cubic BAs, +3.38% shear deformation between [110] and [001] by PBEsol → lowest optical phonon frequency at Γ (imaginary shown as negative) 675.9 cm^-1, one-third of the trace of the high-frequency dielectric tensor 9.911, directionally averaged long-wavelength refractive index 3.148; vs observed: unstrained BAs (F-43m): refractive index 3.04 (at 908 nm, Fabry-Perot interference)
W3Ta (P2/m, no. 10) by PBE → Poisson's ratio from the Hill-averaged bulk and shear moduli 0.303, longitudinal sound speed in the polycrystalline material 4.934 km s⁻¹, vt (polycrystal) 2.623 km s⁻¹, Debye characteristic temperature from elastic data 342.3 K
Pt2Cu (I4/mmm, no. 139), using the Co2Cu cell parameters by PBE → nearest-neighbor distance averaged over all atoms 2.443 Å, avg. NN distance at the Pt site (12 neighbors) 2.540 Å
AgCd3VO6 (R-3c, no. 167) by r²SCAN → magnetic moment per atom 0.00 μB/atom
LaLuAl2O6 (Fm-3m) by RPBE → formation energy per atom -2.91 eV per atom
GeCdSeTe (P-6m2, no. 187), using the GeZnSeTe cell parameters by SCAN → electronic density of states near the Fermi level (within about 0.2 eV) 0.531 states/eV per atom
SnSe2, sheet by HSEsol → electron affinity 5.26 eV
sulvanite-type Cu3TaTe4 by PET-OMAD-S (machine-learned potential) (remark: without LO-TO splitting) → maximum zone-center phonon frequency (no LO-TO splitting) 220 cm^-1